DFT results

| compound | symmetry | system | functional | remark | result | experiment |
|---|---|---|---|---|---|---|
| NaGdSe2 | #166 | - | LDA | - | largest single-site spin moment (m_max) 6.903 μ_B | - |
| VGe2O6 | #15 | - | HSE | - | largest single-site spin moment (m_max) 0.835 μ_B | - |
| orthorhombic lanthanum manganite | - | - | r2SCAN+rVV10 | - | largest single-site spin moment (m_max) 3.543 μ_B | ordered moment = 3.87 μB (orthorhombic perovskite, powder, for Mn, earlier experiment) |
| FeB4O7 | #63 | - | r²SCAN | - | largest single-site spin moment (m_max) 3.510 μ_B | - |
| BaHo2PdO5 | #127 | - | r²SCAN | - | largest single-site spin moment (m_max) 3.898 μ_B | - |
| Sr2CoGe2O7 | P-421m | - | GGA-PBEsol | - | largest single-site spin moment (m_max) 2.403 μ_B | ordered moment = 2.81 μB (for Co, 2.5 K, neutron powder diffraction) |
| paramontroseite vanadium dioxide | - | (100) slab, thickness t = 4.6 Å | HSE | - | largest single-site spin moment (m_max) 0.855 μ_B | - |
| YCoRuGe2 | #119 | (100) slab, thickness t = 4.0 Å | GGA-PBEsol | doubtful | largest single-site spin moment (m_max) 0.665 μ_B | - |
| K2NiO2 | - | (110) film, thickness ~11 Å, Co replacing the outermost Ni atoms | N12-SX | - | largest single-site spin moment (m_max) 2.410 μ_B | - |
| La2CoPtO6 | P21/c | (010) surface, 8.7 Å film | optB88-vdW | - | largest single-site spin moment (m_max) 2.615 μ_B | - |
| MnRh2S4 | #141 | - | PBEsol+SOC | - | largest single-site spin moment (m_max) 3.910 μ_B; largest magnitude of the atomic orbital moment μ_L 0.014 μ_B | - |
| NpOS | P4/nmm | - | BEEF-vdW | - | largest single-site spin moment (m_max) 3.230 μ_B | - |
| Ba2ZnO3 | #15 | Mn replacing Zn (Mn_Zn), 1 of 4 replaced | GGA-PBEsol | doubtful: differences from other cells or methods may come from unequal k-meshes, smearings or other settings | largest single-site spin moment (m_max) 3.718 μ_B | - |
| Ba6Ni2S7O | #5 | - | r²SCAN | - | largest single-site spin moment (m_max) 1.057 μ_B | - |
| CdHg3ZnS5 | #8 | neutral Hg antisite on the S site (Hg_S) (site 1 of 5), 30-atom host supercell | GGA-PBEsol | - | largest single-site spin moment (m_max) 0.009 μ_B | - |
| indium monotelluride-I | - | Sn replacing In (Sn_In) (4-fold site), 1 of 16 replaced | r²SCAN | - | largest single-site spin moment (m_max) 0.103 μ_B | - |
| Ag2Cu3F8 | C2/m | (110) surface, 10.2 Å film | HSE12s | - | largest single-site spin moment (m_max) 0.880 μ_B | - |
| La2Ti2SiO9 | #12 | In replacing Ti (In_Ti) (site 1 of 2), 1 of 4 replaced | r²SCAN | - | largest single-site spin moment (m_max) 0.219 μ_B | - |
| MnSe | P63/mmc | (11-20) surface, 3.8 Å film | HISS | not the ground state | largest single-site spin moment (m_max) 4.396 μ_B | - |
| GeTiTe3 | #148 | sheet, 1L | HSE06+D3(BJ) | - | largest single-site spin moment (m_max) 0.969 μ_B | - |
| WMo2Cr | F-43m | - | r²SCAN | doubtful: the moment doesn't fit the electron count, so bands are partly filled on this k-mesh | largest single-site spin moment (m_max) 0.844 μ_B | - |
| TaMnFeSn | #216 | (110) slab, thickness t = 12.9 Å | MS1 | - | largest single-site spin moment (m_max) 3.631 μ_B | - |
| PbTi3O7 | P21/m | V substituting for Ti (site 3 of 3), 1 in 12 | r2SCAN+rVV10 | doubtful: differences from other cells or methods may come from unequal k-meshes, smearings or other settings | largest single-site spin moment (m_max) 0.759 μ_B | - |
| MgNi4O8 | R-3m | - | WC | doubtful: the moment doesn't fit the electron count, so bands are partly filled on this k-mesh | largest single-site spin moment (m_max) 1.525 μ_B | - |
| V5MnFe4 | P4/mmm | (110) surface, 4.0 Å film | GGA-PBEsol | doubtful | largest single-site spin moment (m_max) 0.161 μ_B | - |
| Sr3MnN3 | #176 | - | HSE | - | largest single-site spin moment (m_max) 1.702 μ_B | - |
| CaMgV4O10 | #38 | - | r2SCAN+D3(BJ) | - | largest single-site spin moment (m_max) 0.784 μ_B | - |
| WMoSSe3 | - | In replacing W (In_W) in a sheet, 1 of 6 replaced | HSE06+SOC | - | largest single-site spin moment (m_max) 0.617 μ_B; largest magnitude of the atomic orbital moment μ_L 0.014 μ_B | - |
| pentavanadium octasulfide | #12 | - | r²SCAN | - | largest single-site spin moment (m_max) 1.952 μ_B | ordered moment = 1.5 μB (for V, neutron diffraction) |
| Y2Sc5InN8 | #160 | C replacing N (C_N) (site 3 of 8), 1 of 24 replaced | r²SCAN | doubtful | largest single-site spin moment (m_max) 0.559 μ_B | - |
| PrZnSbO | #129 | - | MVS | - | largest single-site spin moment (m_max) 1.875 μ_B | - |
| MnPt3O8 | #166 | sheet, 1L | PBEsol+SOC | not the ground state | largest single-site spin moment (m_max) 2.799 μ_B; largest magnitude of the atomic orbital moment μ_L 0.025 μ_B | - |